First-principles data

Ga4NPAs2 in R3m by DFT (LDA) (remark: doubtful: it includes the strain energy of another functional's geometry) => heat of formation -0.24 eV atom⁻¹
Pb3HfZr2S9 in P3m1 by DFT (r2SCAN) => heat of formation -1.24 eV atom⁻¹
cubic SrTiO3, relaxed from Pm-3m by DFT-PBE (remark: doubtful: it includes the strain energy of another functional's geometry) => heat of formation -3.11 eV atom⁻¹; vs lab value: formation enthalpy -1671 kJ/mol (298 K, Kubaschewski's thermochemical tables)
VSnS2Se2 in P3m1 by PBE+D3(BJ) => heat of formation -0.54 eV atom⁻¹
In4AlN5 in R3m by MACE-MPA-0 (machine-learned potential) => heat of formation -0.18 eV atom⁻¹
Sr2MnFeO5 in Fmmm by PBE+U => heat of formation -2.48 eV atom⁻¹
MgGeO3 in Cm by DFT (r2SCAN) (remark: doubtful: it includes the strain energy of another functional's geometry) => heat of formation -2.15 eV atom⁻¹; vs lab value: MgGeO3 (phase not stated): formation enthalpy -1208.3 kJ/mol (298 K)
MnRuPt4Al2 in R-3m by DFT-PBEsol (remark: doubtful) => heat of formation -0.44 eV atom⁻¹
La2CoIn5Ga5 in I-4m2 by DFT-PBE => heat of formation -0.27 eV atom⁻¹
ZnNiTi2O6 in R3 by DFT-PBE => heat of formation -2.25 eV atom⁻¹
Cs6OCl4 in R-3c by MACE-MPA-0 (machine-learned potential) => heat of formation -1.81 eV atom⁻¹
HoVB3C in Pbam by DFT-PBE => heat of formation -0.57 eV atom⁻¹